Computed values

At the SevenNet-l3i5+D3(BJ) (machine-learned potential) level, PbTiBr6 (space group P312) (remark: without LO-TO splitting) shows a highest zone-center phonon frequency of 231 cm-1. In the lab, MnSiN2 (Pna21) shows a band gap of 3.5 eV (powder, diffuse reflectance). At the r2SCAN level, MnSiN2 (space group Pna2_1) shows a theoretical band gap of 2.47 eV. At the PBEsol level, Co7Pd3 (space group P3m1) (+1% uniaxial strain along [1-100]) shows a density of states within about 0.2 eV of the Fermi level of 0.934 states/eV per atom, a spin polarisation near the Fermi level of -67.56 % and a largest spin moment on one atom of 1.892 μB. According to LDA, NbTeF2 (space group P4/mmm) has a density of states within about 0.2 eV of the Fermi level of 0.562 states/eV per atom and a mean Fermi velocity of 4.683 10⁵ m/s. According to PBE, HfVZr2S8 (space group C2/m) has a net magnetic moment of 0.08 μB/atom. According to PBE, HfW2N3 (space group P-3m1) (at 4 GPa) has a volume of 10.6 Å³/atom. At the PBEsol level, FeCoO2 (space group P2/m) (-1.5% biaxial strain in the (100) plane) (remark: doubtful: the average over energy may be far from the value at the Fermi level itself, and can even change the other way) shows a density of states within about 0.4 eV of the Fermi level of 0.566 states/eV per atom. According to PBEsol, Ru3Pt (space group Pmm2) (+1.6% uniaxial strain along [010]) has a density of states within about 0.2 eV of the Fermi level of 1.091 states/eV per atom, a mean Fermi velocity of 3.903 10⁵ m/s, an energy relative to the unstrained cell of 5.192 meV/atom and a uniaxial stress, positive in tension of 7.764 GPa. At the PBE level, Si6GeSn5 (space group P3m1) (remark: doubtful) shows a shear modulus (Hill average) of 31.80 GPa, a Young's modulus (Hill average) of 80.53 GPa, an elastic constant C11 of 99.89 GPa, an elastic constant C12 of 48.23 GPa, an elastic constant C13 of 21.74 GPa and an elastic constant C33 of 133.3 GPa. At the GLLB-SC level, HfTiO4 (space group P-4m2) (at 9 GPa) (remark: doubtful) shows a mean electron effective mass of 1.50 m_e. According to PBEsol, CoRu3Si8 (space group Pm-3m) has a volume of 14.2 Å³/atom. At the rev-vdW-DF2 level, TaPt2Te6 (space group C2/m) (at 3 GPa) shows a volume of 25.2 Å³/atom. According to GFN1-xTB (tight binding), Al3P2As (space group Imm2) (-2.25% uniaxial strain along [001]) has a volume of 21.3 Å³/atom. According to PBE+D3(BJ), NbWS4 (space group P-6m2) (+1% biaxial strain in the (0001) plane) has a volume of 18.3 Å³/atom. According to PBE, ordered Sb0.5As1.5In (space group P-6m2) has a lattice constant a of 3.991 Å, a lattice constant c of 10.72 Å, a density of 6.471 g/cm³ and a mean distance to the nearest neighbour of 2.901 Å. At the PBE level, K4ZnCSe (space group R3m) (-3% biaxial strain in the (0001) plane) shows a strain normal to the (0001) plane of 1.230 %.